Calculated properties

AlB2-type ScB2 [P6/mmm]; vdW-DF2; length of lattice vector a 3.158 Å; c-axis length 3.587 Å [observed: a = 3.146, c = 3.517 Å (AlB2 type)]
ZrAu2 [I4/mmm]; rVV10; length of lattice vector a 3.624 Å; c-axis length 8.946 Å [observed: a = 3.544, c = 8.732 Å (MoSi2 type)]
Ni [Fm-3m, #225]; PBE0; length of lattice vector a 3.509 Å [observed: a = 3.52 Å (cubic, 300 K)]
spinel FeCr2O4; LAK; length of lattice vector a 8.449 Å [observed: a = 8.379 Å (chromite)]
RhSi [P2_1/c, #14]; GGA-PBEsol; length of lattice vector a 4.571 Å; cell length b 4.570 Å; c-axis length 5.532 Å; lattice parameter β 116.09 degrees [observed: a = 4.588, b = 4.568, c = 5.535 Å (on the paper's own axes)]
Ni2P [P-62m, #189]; rev-vdW-DF2; length of lattice vector a 5.858 Å; c-axis length 3.356 Å [observed: a = 5.865 Å (Fe2P type, annealed at 850 C, XRD)]
brannerite-type MgV2O6 [C2/m]; r2SCAN+D3; length of lattice vector a 9.252 Å; cell length b 3.450 Å; c-axis length 6.682 Å; lattice parameter β 112.90 degrees [observed: a = 9.296, b = 3.5, c = 6.741 Å (monoclinic brannerite-type, powder XRD, on the paper's own axes)]
AuBe5-type ZrNi5 [F-43m, #216]; r2SCAN0; length of lattice vector a 6.752 Å [observed: a = 6.707 Å (AuBe5 type, powder)]
SbAs [R3m, #160]; revPBE+D3; length of lattice vector a 4.030 Å; c-axis length 10.308 Å [observed: a = 4.066, c = 10.889 Å (single crystal, 295 K, single-crystal X-ray diffraction)]
Zr5Pb3 [P6_3/mcm, #193]; revTPSS; length of lattice vector a 8.571 Å; c-axis length 5.817 Å [observed: a = 8.529, c = 5.852 Å (diffraction)]
Pb2MnO4 [P-42_1c, #114]; GGA-PBE; length of lattice vector a 13.062 Å; c-axis length 5.203 Å [observed: a = 12.773, c = 5.142 Å (diffraction)]
ErPdSb [F-43m]; B3LYP; length of lattice vector a 6.612 Å [observed: a = 6.472 Å (single crystal, single-crystal X-ray diffraction)]
antifluorite Li2Te; vdW-DF2; length of lattice vector a 6.629 Å [observed: a = 6.517 Å]
LuCoC2 [Amm2, #38]; GGA-PBE; length of lattice vector a 3.454 Å; cell length b 4.476 Å; c-axis length 5.937 Å [observed: a = 3.421, b = 4.488, c = 5.989 Å (295 K, powder X-ray diffraction, on the paper's own axes)]
CaPtO3 [Cmcm]; GGA-PBE; length of lattice vector a 3.179 Å; cell length b 9.987 Å; c-axis length 7.417 Å [observed: a = 3.126, b = 9.92, c = 7.351 Å (diffraction, on the paper's own axes)]
bct In; LAK; length of lattice vector a 3.308 Å; c-axis length 5.316 Å [observed: a = 3.252, c = 4.946 Å (tetragonal, 299 K)]